Computed values

ordered MoS1.5Se0.5 in P21/m, No. 11, (001) plane strained biaxially by -2.4% by GFN1-xTB (tight binding) (remark: doubtful: it relaxed to a cell whose proportions differ from the given one's by over 8%) => volume per atom 17.8 Å^3/atom
CsCl-type PdCu, pressure: 6 GPa by DFT (r2SCAN) => volume per atom 12.9 Å^3/atom; vs measured: PdCu (Pm-3m) at ambient pressure: volume = 13.34 Å³/atom (diffraction)
ordered W0.2Mo0.8As0.6P0.4 in Cm, No. 8 by SevenNet-0 (machine-learned potential) => volume per atom 16.0 Å^3/atom
Si2CGe in P3m1, No. 156 by PET-OMAD-S (machine-learned potential) => volume per atom 15.0 Å^3/atom
ordered Mg2Ge0.5Si0.5O4 in P3m1, No. 156, ε_[0001] = +0.8%, uniaxial by rigid-ion Morse (force field) => volume per atom 11.1 Å^3/atom
Cs2PbZnBr6 in Pmm2, No. 25, pressure: 3 GPa by DFT (r2SCAN) => volume per atom 33.1 Å^3/atom
TaMo2Cu2Al6 in Cm, No. 8, (001) plane strained biaxially by +1.6% by PET-OMat-S (machine-learned potential) => volume per atom 15.2 Å^3/atom
InAl2N3 in P63mc, No. 186 by DFT (PBE) => volume per atom 12.4 Å^3/atom